{"formula": "MoCs2Cl4", "sg": "P4/mmm", "xc": "HSEsol", "volume [Å³ per atom]": 36.2}
{"formula": "PdBe4BaN4", "sg": "P4/mcc", "xc": "r²SCAN+rVV10", "volume [Å³ per atom]": 13.9}
{"formula": "UTa3C2N2", "sg": "P-3m1", "xc": "r²SCAN", "volume [Å³ per atom]": 11.7}
{"formula": "CaCO3", "sg": "P21/c", "expt.": "CaCO3 (R-3c): volume 12.27 Å³/atom (diffraction)", "xc": "r²SCAN", "volume [Å³ per atom]": 12.0}
{"formula": "CoF3", "sg": "C2/c", "expt.": "CoF3 (R-3c): volume 12.09 Å³/atom (diffraction)", "xc": "r²SCAN+U", "volume [Å³ per atom]": 12.0}
{"formula": "LaYbO2", "sg": "R-3m", "xc": "PBE", "volume [Å³ per atom]": 15.5}
{"formula": "magnesium bromate", "sg": "Fdd2", "xc": "r²SCAN", "volume [Å³ per atom]": 13.6}
{"formula": "PbCaSr", "sg": "P4/nmm", "expt.": "PbCaSr (Pnma): volume 35.84 Å³/atom (diffraction)", "xc": "r²SCAN", "volume [Å³ per atom]": 39.8}
{"formula": "Rh2O3", "sg": "P3m1", "xc": "r²SCAN", "volume [Å³ per atom]": 11.9}
{"formula": "Cu3Pd2Ba", "sg": "P6/mmm", "xc": "r²SCAN", "volume [Å³ per atom]": 17.7}
{"formula": "Cs4BaEuTe4", "sg": "I222", "xc": "PBE", "volume [Å³ per atom]": 56.8}
{"formula": "Hg2CuKI6", "sg": "C2", "xc": "r²SCAN+rVV10", "volume [Å³ per atom]": 41.5}
{"formula": "CdYSbTe", "sg": "P3m1", "xc": "PBE", "volume [Å³ per atom]": 33.1}
{"formula": "Sr4N2Te", "sg": "R-3m", "xc": "r²SCAN+rVV10", "volume [Å³ per atom]": 28.0}
{"formula": "manganese ferrite", "sg": "Cmcm", "expt.": "MnFe2O4 (Fd-3m): volume 10.96 Å³/atom (diffraction)", "xc": "HSE06", "volume [Å³ per atom]": 10.0}
{"formula": "K2PdSe2", "sg": "Immm", "xc": "r²SCAN+rVV10", "volume [Å³ per atom]": 26.4}
{"formula": "K6Ni2O7", "sg": "P-1", "xc": "r²SCAN", "volume [Å³ per atom]": 17.5}
{"formula": "PdNi2O6", "sg": "P-31m", "xc": "r²SCAN+rVV10", "volume [Å³ per atom]": 10.2}
{"formula": "Bi3NiSc5", "sg": "P63/mcm", "xc": "r²SCAN", "volume [Å³ per atom]": 22.4}
{"formula": "CuK2As", "sg": "Cmcm", "xc": "r²SCAN", "volume [Å³ per atom]": 27.7}
{"formula": "LaWO3N", "sg": "P1", "xc": "r²SCAN+rVV10", "volume [Å³ per atom]": 14.2}
{"formula": "iridium monoboride", "sg": "P-6m2", "xc": "PBE", "volume [Å³ per atom]": 10.9}
{"formula": "ferric chloride", "sg": "R-3", "expt.": "FeCl3 (P-3): volume 23.11 Å³/atom (diffraction)", "xc": "PBE+U", "volume [Å³ per atom]": 28.4}
{"formula": "PtFeKF6", "sg": "F-43m", "xc": "r²SCAN+U", "volume [Å³ per atom]": 15.6}